Simulation summary

When ordered ZnSe0.5S0.5 [P3m1, no. 156] is calculated with HSE06, the calculated Eg (direct) is 2.66 eV, the calculated band gap including spin-orbit coupling is 2.54 eV and the calculated lowest direct energy gap with spin–orbit effects is 2.54 eV. When Ca4SiN4 [P21/c] is calculated with HSE06, the calculated Eg (direct) is 2.46 eV and the calculated band gap including spin-orbit coupling is 2.46 eV. When KAuTe2 [P4/mbm, no. 127] is calculated with HSE06, the calculated Eg (direct) is 1.52 eV, the calculated band gap including spin-orbit coupling is 0.94 eV and the calculated lowest direct energy gap with spin–orbit effects is 1.35 eV. We ran HSE06 on Cs2RbAs2Cl9 [P-3m1, no. 164] and found that its calculated Eg (direct) is 3.16 eV and its calculated band gap including spin-orbit coupling is 3.14 eV. We ran HSE06 on CuScSnS3 [Pnma] and found that its calculated Eg (direct) is 2.43 eV, its calculated band gap including spin-orbit coupling is 2.37 eV and its calculated lowest direct energy gap with spin–orbit effects is 2.42 eV. When ordered LiI0.25Br0.5Cl0.25 [Pmn2_1, no. 31] is calculated with HSE06, the calculated Eg (direct) is 5.93 eV, the calculated band gap including spin-orbit coupling is 5.68 eV and the calculated lowest direct energy gap with spin–orbit effects is 5.68 eV. We ran HSE06 on InSbSe3 [Cmc2_1, no. 36] and found that its calculated Eg (direct) is 1.41 eV, its calculated band gap including spin-orbit coupling is 0.58 eV and its calculated lowest direct energy gap with spin–orbit effects is 1.33 eV. Experiment gives InSbSe3 (Pnma) a band gap of 0.92 eV (optical measurement). We ran HSE06 on Li2MgPuSe4 [P2/m, no. 10] and found that its calculated Eg (direct) is 1.35 eV.